Formula, Space group, Case, Functional, Remark, Result, lab value
CrSbZr, #62, -, PBEsol, -, largest spin moment on one atom 2.499 μB, -
CrCs2H6Li, #164, ferromagnetic order, r²SCAN, -, largest spin moment on one atom 3.012 μB, -
Li2MnCl4, I-42m, spins 120° spiral, PBEsol+U, -, largest spin moment on one atom 4.266 μB; energy relative to the parallel start -0.465 meV per Mn atom, -
O8Sn2TaV, #71, -, r2SCAN+rVV10, -, largest spin moment on one atom 1.624 μB, -
AgCo2Ir2Ni, #38, parallel (FM) spin order, LDA, -, largest spin moment on one atom 1.545 μB, -
alpha-O, #12, -, BEEF-vdW, doubtful: it relaxed to a cell whose proportions differ from the given one's by over 8%, largest spin moment on one atom 0.821 μB, -
MnPdS3Se, #8, uniaxial strain ∥ [010]: -0.8%, HSE06, -, largest spin moment on one atom 3.499 μB, -
double perovskite CoFeLa2O6, #148, "-2.25% [0001] uniaxial strain, lateral dimensions fixed", HSE06, -, largest spin moment on one atom 4.121 μB, -
MnO4Rb3, #121, -, mBEEF, -, largest spin moment on one atom 1.686 μB, -
GdNbO4, C2/c, "+3% biaxial strain in the (001) plane, other dimensions held", PBEsol+U+SOC, -, "largest spin moment on one atom 6.810 μB; largest orbital moment on one atom, in size 0.008 μB", -
AgCu2MnSe4, #42, -, HSE06, -, largest spin moment on one atom 4.073 μB, -
Ruddlesden-Popper FeO4Sr2, -, uudd state, r²SCAN, -, largest spin moment on one atom 3.294 μB, "FeO4Sr2 (I4/mmm): ordered moment 2.65 μB (for Fe, 1.8 K, neutron powder diffraction)"
F2OV, #44, parallel (FM) spin order, LDA, -, largest spin moment on one atom 0.998 μB, -
LaFe2AlO6, P4/mmm, -, HSEsol, -, largest spin moment on one atom 4.029 μB, -
Br4Np, #141, "biaxial ε_∥ = +1.5%, (100) plane", HSE06, -, largest spin moment on one atom 3.187 μB, -
CuF6KNaRb, #216, -, HSE06, -, largest spin moment on one atom 1.216 μB, -
Ba2O3V, #12, -, HISS, -, largest spin moment on one atom 2.495 μB, -
CrO8RbSe2, #147, -, r²SCAN, -, largest spin moment on one atom 2.832 μB, -
B2MnO6Si, #148, -, PBEsol, -, largest spin moment on one atom 4.520 μB, -
NaNdO2, R-3m, at 6 GPa, optPBE-vdW, "doubtful: the cells may be in different spin or electronic states, so their differences needn't come from the stated change", largest spin moment on one atom 2.833 μB, -
HfVF6, I4/mmm, -, PBEsol, -, largest spin moment on one atom 2.609 μB, -
F4GeMn, #166, -, HSE06, -, largest spin moment on one atom 4.532 μB, -
CsF6Os, #166, -, rSCAN, -, largest spin moment on one atom 1.480 μB, -
Ba4O12Ru2TaZr, #166, "biaxial ε_∥ = +1%, (0001) plane", HSE06, -, largest spin moment on one atom 1.165 μB, -